Al3 Ga1 N3 Sb1 (Cm, #8)
functional: r²SCAN+SOC
energy of formation: -0.6 eV per atom

La1 O6 Sb1 Sn1 (P312, #149)
functional: revTPSS
remark: doubtful: it includes the strain energy of another functional's geometry
energy of formation: -2.2 eV per atom

KHF2 (R-3m)
functional: optPBE-vdW
energy of formation: -2.4 eV per atom
experiment: KHF2 (I4/mcm): formation enthalpy -927.8 kJ/mol (298.15 K, evaluated thermochemical table)

MgSnZn2Te4 (C2/m)
functional: PET-MAD-S 1.6 (machine-learned potential)
energy of formation: -0.4 eV per atom

Cd1 O6 S1 Ti1 (P312, #149)
functional: r²SCAN+rVV10
energy of formation: -1.8 eV per atom

ordered ZnS0.4Se0.6 (R-3m, #166)
functional: r²SCAN+SOC
remark: doubtful: it includes the strain energy of another functional's geometry
energy of formation: -0.6 eV per atom

Ba5 O8 Sr1 Zr1 (Immm, #71)
functional: SOGGA
remark: doubtful: it includes the strain energy of another functional's geometry
energy of formation: -2.8 eV per atom

Ag1 Au1 Ba1 Mg1 (R3m, #160)
functional: DFT (PBEsol)
energy of formation: -0.4 eV per atom

Pt8 Sn1 (I4/mmm, #139)
functional: r2SCAN meta-GGA
energy of formation: -0.2 eV per atom

Al2 Pt1 Rh1 (P4/mmm, #123)
functional: DFT-LDA
remark: doubtful: it includes the strain energy of another functional's geometry
energy of formation: -1.0 eV per atom

Ag1 Al1 S4 Sn1 (I-4, #82)
functional: DFT (PBEsol)
energy of formation: -0.6 eV per atom

CaScAg2Pb2 (P-3m1)
functional: PET-OMat-S (machine-learned potential)
energy of formation: -0.3 eV per atom

Te1 Ti5 (Cmmm, #65)
functional: r2SCAN meta-GGA
energy of formation: -0.2 eV per atom

Ti4C2PSe (P-6m2)
functional: r2SCAN meta-GGA
energy of formation: -1.2 eV per atom

C1 N3 Ti4 (P2/m, #10)
functional: r2SCAN meta-GGA
energy of formation: -1.6 eV per atom

Bi1 Ca1 Fe1 Hf1 O6 (R3, #146)
functional: HSE06 hybrid DFT
remark: not the ground state
energy of formation: -2.4 eV per atom

Cu1 Ga3 P2 Se2 (P-4m2, #115)
functional: DFT-LDA
energy of formation: -0.4 eV per atom

Al1 H2 K1 (Cmcm, #63)
functional: LAK
remark: doubtful: it includes the strain energy of another functional's geometry
energy of formation: -0.3 eV per atom

Ca2CuN2 (I4/mmm)
functional: rev-vdW-DF2
remark: doubtful: it includes the strain energy of another functional's geometry
energy of formation: -0.7 eV per atom

CaSnBr4 (C2/m)
functional: r2SCAN meta-GGA
remark: doubtful: it includes the strain energy of another functional's geometry
energy of formation: -1.7 eV per atom

Ca5 Mg1 (P-6m2, #187)
functional: DFT (PBEsol)
energy of formation: 0.0 eV per atom

SrGeN2O8 (C2/m)
functional: r²SCAN+D3(BJ)-ATM
remark: doubtful: it includes the strain energy of another functional's geometry
energy of formation: -0.9 eV per atom

NbNi2 (Cmcm)
functional: rSCAN
remark: doubtful: it includes the strain energy of another functional's geometry
energy of formation: -0.2 eV per atom

BSi2As (I-42d)
functional: RPA@r²SCAN
energy of formation: -0.1 eV per atom

S1 Se1 Te4 Zr2 (Pm, #6)
functional: r²SCAN+D3(BJ)-ATM
energy of formation: -1.0 eV per atom

Pd5 Sr1 (P6/mmm, #191)
functional: AM05
energy of formation: -0.3 eV per atom

Ir2CuZn3 (Cmmm)
functional: optB86b-vdW
remark: doubtful: it includes the strain energy of another functional's geometry
energy of formation: -0.2 eV per atom

Al3 B2 Sb5 (R3m, #160)
functional: HSE06 hybrid DFT
remark: doubtful: it includes the strain energy of another functional's geometry
energy of formation: 0.2 eV per atom

Ca3 Se4 Sn1 (Pm-3m, #221)
functional: r2SCAN meta-GGA
energy of formation: -1.8 eV per atom

In3AlN2P2 (Cm)
functional: DFT (PBEsol)
energy of formation: -0.2 eV per atom

ordered In1.5Al0.5O3 (R3, #146)
functional: r2SCAN meta-GGA
energy of formation: -2.2 eV per atom

Bi1 Cl1 O2 Sn1 (I4mm, #107)
functional: rev-vdW-DF2
energy of formation: -1.5 eV per atom